First-principles data

Crystal	Space group	System	Theory	Remark	Result	measured
CaNi2In2	I4/mmm	(100) surface, 6.5 Å film	DFT-PBEsol	-	electronic density of states near the Fermi level (within about 0.2 eV) 0.615 states/eV per atom	-
VCo3	R-3m	-	DFT-PBEsol	-	atomic volume 10 Å3/atom	VCo3 (P6/mmm): volume 11.21 Å³/atom (diffraction)
Bi2InO4F	C2/m	(010) surface, 3.4 Å film	r2SCAN+D3(BJ)	-	calculated bandgap 3.7 eV	-
Al2 In6 N5 P3	P1	Co_Al defect (next to 1 N), 1 in 4	BEEF-vdW	doubtful: it includes the strain energy of another functional's geometry	substitution energy 2.3 eV	-
Ag3 Cu1	P4/nmm	-	DFT (r2SCAN)	-	a 2.884 angstrom; cell length c 15.21 angstrom; crystal density 10.16 g/cc; average distance from each atom to its closest neighbor 2.729 angstrom; shortest interatomic distance 2.461 angstrom	-
Cu1 S2 Y1	Pnma	As_S defect (4-fold site), 1 in 16	WC	doubtful: the moment doesn't fit the electron count, so bands are partly filled on this k-mesh	total spin moment per cell 0.709 μB; maximum local spin moment 0.321 μB	-
Ag2 Co2 Cu1 (001) surface	C2/m	5.5 Å film	DFT-PBEsol	-	electronic density of states near the Fermi level (within about 0.2 eV) 1.228 states/eV per atom; spin polarization P close to the Fermi level -72.25 %; maximum local spin moment 1.783 μB	-
Mo2 O9 Zn3	P2₁/m	Re_Zn defect (site 3 of 3), 1 in 6	DFT (r2SCAN)	-	total spin moment per cell 1 μB	-
ordered Mg₀.₅Cd₀.₅S	P4̄m2	neutral V_S defect, 32-atom cell	DFT (r2SCAN)	-	average outward displacement of the defect's nearest neighbors -0.241 angstrom; maximum atomic displacement in the host lattice 0.624 angstrom	-
K1 Sc1 Se1 Te1	R3m	-	HLE17	-	CBM effective mass 1.04 m₀	-
Ti4Ru8SnGe3	Pm-3m	-	DFT-PBEsol	-	ΔE_mix vs. Fm3̄m TiRu₂Ge and Fm3̄m TiRu₂Sn 11.62 meV/atom	-
Cd2 S3 Zn1 (100) surface	Pmn2₁	8.0 Å film	GAM	-	electron affinity (EA) 4.0 eV	-
ordered Sn₀.₂₅Ge₀.₁₂₅Si₀.₆₂₅	Cmm2	neutral V_Ge defect, 32-atom cell	DFT-PBEsol	doubtful: the moment doesn't fit the electron count, so bands are partly filled on this k-mesh	total spin moment per cell 0.649 μB; maximum local spin moment 0.052 μB	-
YbBi2O4I	P4/mmm	neutral Bi vacancy, 32-atom cell	HISS	-	electronic density of states near the Fermi level (within about 0.4 eV) 0.545 states/eV per atom	-
Al1 Cu1 Ga1 Hf1	Pmmm	Zn_Ga defect, 1 in 8	r2SCAN+SOC	doubtful: it includes the strain energy of another functional's geometry	substitution energy 0.5 eV	-
wolframite-type InVO₄	-	P_In defect, 1 in 4	PBEsol+SOC	-	total spin moment per cell 1.998 μB; maximum local spin moment 1.572 μB; largest single-atom μ_orb (magnitude) 0.046 μB	-
RbLiTe	P4/nmm	neutral H interstitial, 48-atom cell, from the pure elements	hybrid DFT (HSE06)	-	E_form 2.1 eV	-
W3MoSe8	P-6m2	S substituting for Se (site 4 of 4), 1 in 24	HSE06+D3(BJ)	doubtful: it includes the strain energy of another functional's geometry	substitution energy -0.5 eV	-
orthorhombic perovskite LaGaO₃	-	Se_O defect (site 2 of 2), 1 in 24	OFR2	doubtful: the cells may differ in a second way, such as a distortion that only some of them made, so their differences needn't come from the stated change	calculated maximum bandgap in the neighbourhood of the Fermi energy 2.780 eV; calculated energy gap between occupied and unoccupied states 2.780 eV	undoped LaGaO3 (Pnma): band gap 4.4 eV
F1 Mg2 N1	Fd3̄m	-	SCAN+rVV10	-	median optical transition energy 8.509 eV	-
As1 Pr1 Te1 (010) surface	Pnma	4.1 Å film	DFT-PBEsol	-	average distance from each atom to its closest neighbor 2.750 angstrom; film thickness t from the outermost nuclear positions 3.211 angstrom; shortest interatomic distance 2.348 angstrom	-
C1 N1 Nb2	Cmc2₁	S_N defect, 1 in 8	hybrid DFT (HSE06)	-	substitution energy 0.7 eV	-
ordered MgSe₀.₅Te₀.₅	P4/mmm	As_Te defect, 1 in 8	DFT-PBEsol	-	substitution energy 1.3 eV	-
Ta1 Te8 V3	P6̄m2	neutral vanadium-on-Te antisite defect (site 2 of 4), 36-atom cell	r2SCAN+D3(BJ)	-	electronic density of states near the Fermi level (within about 0.4 eV) 0.413 states/eV per atom; spin polarization P close to the Fermi level 43.34 %; total spin moment per cell 11.85 μB; maximum local spin moment 2.652 μB	-
N2 Sc1 Y1 (110) surface	I4₁/amd	16.6 Å film	DFT (r2SCAN)	-	surface energy 2.3 J m⁻²	-
Al1 Cu1 Fe1 Ti1 (110) surface	F4̄3m	12.4 Å film	hybrid DFT (HSE06)	-	electronic density of states near the Fermi level (within about 0.2 eV) 0.528 states/eV per atom	-
Al1 Ba1 In1 Pd2	P4/nmm	-	DFT (r2SCAN)	-	atomic volume 23 Å3/atom	-
Zr₃C₂Sn MAX phase	-	Mo_Zr defect (3-fold site), 1 in 18	DFT (r2SCAN)	doubtful	substitution energy 2.2 eV	-
Ga6P2As3Sb	Pmm2	Mg substituting for Ga (site 1 of 4), 1 in 12	WC	doubtful: it includes the strain energy of another functional's geometry	substitution energy 0.3 eV	-
Y2ZrSb3	I4/mmm	Bi substituting for Sb (next to 2 Y and 4 Zr), 1 in 15	DFT (LDA)	doubtful: it includes the strain energy of another functional's geometry	substitution energy 0.4 eV	-
C5 Ta2 W3	Cm	Mo_W defect (site 2 of 2), 1 in 9	DFT-PBEsol	-	electronic density of states near the Fermi level (within about 0.4 eV) 0.494 states/eV per atom	-
Au2 Ca1 Ga4 Y1	Amm2	neutral Au_Ca defect, 32-atom cell	DFT (r2SCAN)	-	electronic density of states near the Fermi level (within about 0.4 eV) 0.291 states/eV per atom	-